Formula; Symmetry; Method; Result; experimental value
Ga3MgY4; P4/mmm; r²SCAN; "unscreened plasma energy of free electrons 3.44 eV; lowest plasmon 13.26 eV; plasmonic quality −ε1/ε2 at 633 nm 0.01; sunlight absorbed by an opaque piece 43 %; daylight through a 10 nm film 18 %; width of hyperbolic range 0.00 eV"; -
WO(P2O7); Pnma; r2SCAN+rVV10; "mean Bader charge (W) 3.20 e; mean Bader charge (P) 3.91 e; mean Bader charge (O) -1.38 e"; -
Cr3MnCu2O8; R-3m; r2SCAN+U; "mean Bader charge (Cu) 0.98 e; mean Bader charge (Mn) 1.96 e; mean Bader charge (Cr) 1.86 e; mean Bader charge (O) -1.19 e"; -
CsBSe3; Cc; r2SCAN+rVV10; "electron density of states mass 2.8 m_e; effective density of conduction states at 300 K 1.2e+20 per cm³; distance to the next conduction band 0.00 eV; hole mass 1.4 m_e; hole density of states mass 2.0 m_e; effective density of valence states at 300 K 7.1e+19 per cm³"; -
C5H16CrN2O4; P-1; r2SCAN+rVV10; mean electron mass 20.00 electron masses; -
CaV2O4; R3m; HSE; sizes of the largest moments within atomic spheres (V) 1.53 μB; CaV2O4 (monoclinic distorted CaFe2O4-type, P21/c): ordered moment 1.01 μB (single crystal, for V, 6 K, single-crystal neutron diffraction)
Bi2P4O13; C2/c; r²SCAN; "gap slope with pressure 58.1 meV/GPa; calculated gap slope with log volume -2.88 eV; calculated least direct gap slope with log volume -1.84 eV; hydrostatic bulk modulus 49.5 GPa"; -
CuCsCl3; C2/c; r2SCAN+U+rVV10; "quadrupole coupling size (Cu) 87.0 MHz; highest NQR line (Cu) 44.2 MHz"; -